Simulation summary

[r2SCAN+U] TlCoCl4 in P1, #1 (remark: the magnetic order is undecided): net magnetic moment μ = 0.47 μB per atom
[r2SCAN] Zr2Co2PbTe in I-42d, #122: heat of formation = -0.52 eV/atom
[r2SCAN] BaNi2Si2 in Cmcm, #63: ρ = 5.23 g cm⁻³, energy above the lowest-energy combination of other phases = -44 meV per atom, cohesive energy = 4.73 eV/atom, density of states at the Fermi energy = 0.31 per eV per atom
[r2SCAN+rVV10] LiTlHgSe2 in P4_2/mmc, #131: net magnetic moment μ = 0.00 μB per atom
[r2SCAN+U] oxyvanite (trivanadium pentoxide): mean atomic volume = 10.2 Å3/atom; vs expt.: volume 10.17 Å³/atom (diffraction)
[optB86b-vdW] RhOCl in Pmmn, #59: calculated band gap = 0.00 eV
[r2SCAN] TiSn(BO3)2 in R-3: net magnetic moment μ = 0.00 μB per atom
[r2SCAN] Li7Sn2 in Cmmm, #65: shear modulus μ = 26 GPa, Young modulus = 61 GPa